Ag2WO4 in Fd-3m | SevenNet-l3i5 (machine-learned potential) (remark: without LO-TO splitting) | top zone-centre optical mode: 836 cm⁻¹ [measured: highest zone-centre phonon 912 cm⁻¹ (powder, micro-Raman)]
TiRuO4 in Cmmm, +3% (100) biaxial strain | DFT (LDA) | magnetization M: 0.14 μ_B/atom
ordered W0.5Mo0.5S1.75Se0.25 in Pm, -0.5% (001) biaxial strain | PBE+D3(BJ) | volume: 17.5 Å³ per atom
Tl2SnCl6 in Fm-3m, (001)-plane biaxial strain: -3.6%, cell clamped out of plane | DFT-PBEsol | energy relative to the unstrained structure: 10.54 meV/atom | average in-plane normal stress (+ tensile, − compressive): -1.994 GPa
tetragonal BaCu2S2, uniaxial [100] strain of +2% | PBE+D3 | min. optical phonon freq. at Γ (imag. as negative): 73.62 cm⁻¹
orthorhombic CaCl2 in Pnnm, -1.2% (010) biaxial strain | DFT-PBE (remark: doubtful: the cell may not be fully relaxed) | min. optical phonon freq. at Γ (imag. as negative): 23.98 cm⁻¹ | orientationally averaged electronic relative permittivity εr,∞: 2.752 | direction-averaged n(0): 1.659 [measured: unstrained CaCl2 (Pnnm): refractive index 1.52 (at 589 nm, 298 K)]
Sc3AlN4 in Pm, on the lattice of In3AlN4 | optB86b-vdW | mh* (harmonic average over directions): 2.466 m_0
Ge2Si in P3m1, +0.75% uniaxial strain along [11-20] | DFT-PBEsol | volume: 22.0 Å³ per atom